Within DFT-HSE06, Nb8CuNi3Al12 (R-3m) is found to have a calculated bandgap energy of 0.00 eV.

Within DFT-r2SCAN, Fe substituting for Co in W2IrCo (P4/mmm) (1 in 8) is found to have a mean density of states in a window of roughly ±0.4 eV centred on EF of 0.560 states/eV per atom.

MnIrCoAl (F-43m) was studied in DFT-PBEsol, where its total magnetic moment per atom equals 1.00 μB/atom.

Within DFT-PBEsol, Zr2TiPt4Si4 (Immm) is found to have a compression modulus of 198 GPa.

Within DFT-PBEsol, the (110) surface of AgSnSb (F-43m) (7.1 Å film) is found to have an E_surf of 0.53 J/m².

VBiO3 (Pnma) was studied in DFT-r2SCAN, where its unit-cell edge length a equals 5.650 Å, its lattice constant b equals 7.811 Å, its lattice parameter c equals 5.419 Å, its mass density equals 8.551 g/cm3, its average nearest-neighbor distance equals 2.062 Å and its minimum interatomic distance equals 2.004 Å.

Within r2SCAN+rVV10, TaVPt4Ni2 (C222) (remark: doubtful: it includes the strain energy of another functional's geometry) is found to have a mixing energy relative to TaPt2Ni and VPt2Ni in the I-4m2 structure of 0.381 meV/atom.

Within BLYP, V2CoNi2Si4 (11-20) (P3m1) (d_slab = 3.8 Å) (remark: doubtful: it includes the strain energy of another functional's geometry) is found to have an E_surf of 1.26 J/m².

Within DFT-r2SCAN, Cd2Ir2AlSn3 (Cm) is found to have a mean bond length at the Sn site for 12-fold coordination of 3.086 Å and a mean bond length at the Al site for 12-fold coordination of 3.002 Å.

Al substituting for Rh in NbRh3 (Pm-3m) (8.33% Al) was studied in OFR2, where its mean density of states in a window of roughly ±0.4 eV centred on EF equals 0.537 states/eV per atom.

Na4InBr5 (100) (I4/m) (d_slab = 4.8 Å) was studied in DFT-r2SCAN, where its ionization potential (IP) equals 4.65 eV.

A neutral strontium antisite on the hafnium site in Ba2SrHf2O7 (I4/mmm) (24-atom host supercell, chemical potentials taken from the elemental phases) was studied in DFT-PBEsol, where its formation energy E_f equals 9.34 eV.

Within DFT-PBEsol, V8Ir (100) (I4/mmm) (d_slab = 17.8 Å) is found to have an E_vac − EF of 4.05 eV.

Within DFT-r2SCAN, the (11-20) surface of In2O3 (R-3) (11.1 Å film) is found to have an electron affinity (EA) of 5.53 eV. In the lab, In2O3 (Ia-3) shows an electron affinity of 4.5 eV.

A neutral indium antisite on the palladium site in Pd3In (P6_3/mmc) (palladium-rich, 24 atoms/cell) was studied in LAK (remark: doubtful: it includes the strain energy of another functional's geometry), where its formation energy E_f equals 1.34 eV.

Sn7SiC4Ge4 (Cm) was studied in PET-MAD-S 1.6 (machine-learned potential), where its Voigt–Reuss–Hill shear modulus equals 44.76 GPa, its modulus of elasticity (Hill average) equals 113.9 GPa, its frequency of the highest optical mode at Γ in the computed cell equals 671.9 cm-1, its mixing energy relative to Si2CGe and Sn2CGe in the Pmc21 structure equals 4.641 meV/atom, its Voigt-Reuss-Hill Poisson ratio ν_VRH equals 0.272 and its Vickers hardness (empirical model) equals 6.759 GPa.

A neutral interstitial carbon atom in Ag2In (Pnma) (silver-rich, 24 atoms/cell) was studied in rev-vdW-DF2 (remark: doubtful: it includes the strain energy of another functional's geometry), where its formation energy E_f equals 3.72 eV.

Within DFT (LDA), Ba2AuP (110) (Fm-3m) (d_slab = 13.8 Å) is found to have a calculated direct gap Eg,dir of 0.547 eV.

Within DFT-HSE06, a neutral molybdenum vacancy defect (site 2 of 3) in WMo3Se5Te3 (Pm) (calculated in a cell of 24 atoms) is found to have a calculated HOMO-LUMO energy gap ΔEHL of 0.000 eV.

Within DFT-r2SCAN, MgLa4Cu (101) (P4/mmm) (d_slab = 10.6 Å) is found to have a calculated bandgap energy of 0.00 eV.

Within DFT-HSE06, the (001) surface of Nb2Pt3 (Immm) (14.2 Å film) is found to have a calculated bandgap energy of 0.00 eV.

Within HISS, W substituting for Mo in scheelite-type BaMoO4 (I41/a) (1 in 4) is found to have a calculated maximum gap around the Fermi energy of 6.529 eV and a calculated HOMO-LUMO energy gap ΔEHL of 6.529 eV. In the lab, BaMoO4 (I41/a) shows an optical gap of 4.43 eV (at an unstated temperature, by optical absorption, on a single crystal).

Within DFT-r2SCAN, CaLa2P (R-3m) is found to have a mean density of states in a window of roughly ±0.2 eV centred on EF of 1.305 states/eV per atom and a mean carrier speed at the Fermi energy of 2.050 10⁵ m/s.

FeNi2 (001) (Cmcm) (d_slab = 8.7 Å) was studied in MACE-MPA-0 (machine-learned potential), where its E_surf equals 2.55 J/m².

Within MACE-MPA-0 (machine-learned potential), Ta6CrRu (I4/mmm) (remark: without LO-TO splitting) is found to have a highest Γ-point phonon frequency of 223 cm-1.

ZnCdSn2S2Cl4 (C2/m) was studied in MS-B86bl, where its me* equals 0.74 m_e.

Within DFT-r2SCAN, SnSiGe2C4 (I212121) is found to have a volume of 12.4 Å³ per atom.

A neutral oxygen vacancy defect (site 2 of 2) in SrCaCr2O8 (I-4m2) (36-atom host supercell, chemical potentials taken from the elemental phases) was studied in optPBE-vdW (remark: doubtful: it includes the strain energy of another functional's geometry), where its formation energy E_f equals 4.31 eV.

Within DFT-HSE06, Cs2NaVO4 (010) (P2_1/m) (d_slab = 12.3 Å) is found to have an ionization potential (IP) of 5.95 eV.

Nb4W3 (Cm) was studied in DFT-r2SCAN, where its mean density of states in a window of roughly ±0.2 eV centred on EF equals 0.748 states/eV per atom.

Within rSCAN, Sr4SiGeO8 (Cmmm) is found to have a volume of 12.5 Å³ per atom.

IrNi5 (Amm2) was studied in TPSS (remark: doubtful: it includes the strain energy of another functional's geometry), where its formation energy per atom equals 0.06 eV/atom.